DFT results

RPBE run on spinel LiTi2O4 (Fd-3m), (100) surface finished: hydrogen adsorption energy calculated with the RPBE functional = 0.07 eV, oxygen adsorption energy calculated with the RPBE functional = -1.11 eV, hydrogen adsorption energy minus oxygen adsorption energy calculated with the RPBE functional = 1.18 eV
r²SCAN run on Ca7Pd8GaTe8O48 (P1) finished: formation energy per atom = -1.44 eV/atom
a hydrogen-like model (on r2SCAN+rVV10's band mass) run on CdZn2Se3 (Cc), Li on Zn's site (remark: a hydrogen-like estimate) finished: defect acceptor level above the valence band edge = 0.08 eV, deepest defect level measured from the nearest band edge = 0.08 eV
r2SCAN+rVV10 run on Sc2Ni2Sn (P4/mbm) finished: atomic volume = 16.6 Å³ per atom; vs expt.: volume 17.00 Å³/atom (diffraction)
HSE06 run on beta-NaFeO2-type magnesium silicon nitride finished: min[E_CB2(k) − E_CB1(k)] for k near the CBM (HSE06, up to 5 eV) = 1.06 eV
r2SCAN+rVV10 run on BeGeN2 (Pna21) finished: atomic volume = 9.2 Å³ per atom
r²SCAN run on Cu3AlSe4(112) slab (I-42m) finished: DFT-r2SCAN adsorption energy of atomic oxygen = 1.24 eV, E_ads of OH (r2SCAN) = -0.56 eV, r2SCAN adsorption energy of O relative to that of OH = 1.80 eV
the study of doping limits (r2SCAN, against HSE06's band edges) run on chalcopyrite silver gallium disulfide finished: n-type Fermi-level pinning position below the conduction band edge = 0.62 eV, VBM-referenced Fermi energy at the hole-doping limit = -0.15 eV
r2SCAN+rVV10 run on U3NbC4 (Pm-3m) finished: ρ_calc = 12.70 g/cc, energy relative to competing phases = 79 meV/atom, cohesion energy = 7.28 eV/atom, Fermi-level density of states = 0.63 per eV per atom
HSE06 run on NiMnF6 (R-3) finished: maximum local magnetic moment = 2.56 μB, saturation magnetisation μ_0M_s = 0.60 T, energy of the lowest non-ferromagnetic order relative to the ferromagnetic state = 11 meV per magnetic atom; vs expt.: saturation moment per atom 0.569 μB (LiSbF6 type, 4.2 K, magnetization vs 1/H)
r2SCAN, against HSE06's band edges run on Ruddlesden-Popper distrontium titanate, Sr-site K finished: donor level below the CBM = 2.88 eV, defect acceptor level above the valence band edge = 0.66 eV, deepest defect level measured from the nearest band edge = 0.66 eV
r2SCAN+rVV10 run on Heusler Ni2TaGa(111) slab, no spin finished: E_vac − EF = 4.94 eV